Computed values

compound; space group; case; theory; calculated bandgap energy [eV]; observed
CaPd2As2; I4/mmm; -; vdW-DF; 0.00; band gap 0 eV (a metal, no gap)
AlBNP; P3m1; -0.5% uniaxial strain along [11-20]; DFT (PBEsol); 1.07; -